Simulation summary

[DFT (LDA)] Sn₂S₃Se (P3m1), under an applied pressure of 1.5 GPa (remark: doubtful): electronic density of states near the Fermi level (within about 0.2 eV) = 0.281 states/eV per atom
[Vashishta (force field)] beta-tridymite SiO2 (P63/mmc), +1% biaxial strain in the (0001) plane: mean atomic volume = 17.4 Å³/atom; vs measured: unstrained SiO2 (P63/mmc): volume = 15.23 Å³/atom (diffraction)
[PBE+U] Sr₃Mn₂WO₉ (P6₃mc): net spin moment = 0.53 Bohr magnetons per atom
[PBE+D3(BJ)] Hg₃S₂Te (C2), +3.6% (100) biaxial strain: theoretical E_gap = 0.62 eV
[PET-OMat-S (machine-learned potential)] Ga₂AlP₂Sb (P3m1), fixed Ga₂AlAs₂Sb cell: Voigt–Reuss–Hill shear modulus = 33.99 GPa, VRH-averaged elastic modulus E = 80.26 GPa, stiffness matrix element C11 = 88.36 GPa, stiffness matrix element C12 = 18.69 GPa, stiffness matrix element C13 = 15.42 GPa, stiffness matrix element C33 = 101.5 GPa
[MACE-MPA-0 (machine-learned potential)] VO₂(B), under uniaxial strain of -1% in the [100] direction: strain energy = 0.566 meV per atom, uniaxial tensile stress (negative in compression) = -1.522 GPa
[DFT (r2SCAN)] KFeAs3O9 (R3): net spin moment = 0.29 Bohr magnetons per atom
[SevenNet-0 (machine-learned potential)] Li₂IrReO₆ (R3): Voigt–Reuss–Hill shear modulus = 63.16 GPa, VRH-averaged elastic modulus E = 163.3 GPa, stiffness matrix element C11 = 207.8 GPa, stiffness matrix element C12 = 77.14 GPa, stiffness matrix element C13 = 103.8 GPa, stiffness matrix element C33 = 195.9 GPa